We ran DFT-PBE on PtNiSi$_2$ (space group P2$_1$/m) (Pm-type order, 50% pairs of dissimilar atoms) and found that its ρ$_{calc}$ is 9.297 g/cm³ and its nearest-neighbor distance averaged over all atoms is 2.349 Å.
We ran revPBE on Rh$_3$Cu$_3$Al$_2$ (space group R$\bar{3}$m) (remark: doubtful: it includes the strain energy of another functional's geometry) and found that its formation energy from the elements is -0.28 eV per atom.
When ordered In$_{0.5}$Ga$_{0.25}$Al$_{0.25}$N (space group Ama2) is calculated with PET-OMAD-S (machine-learned potential), the V/N is 13.1 A^3/atom.
As measured, HfN (Fm-3m) has a bulk modulus of 260 GPa. We ran revPBE on rock-salt HfN (space group Fm-3m) and found that its compression modulus is 261 GPa.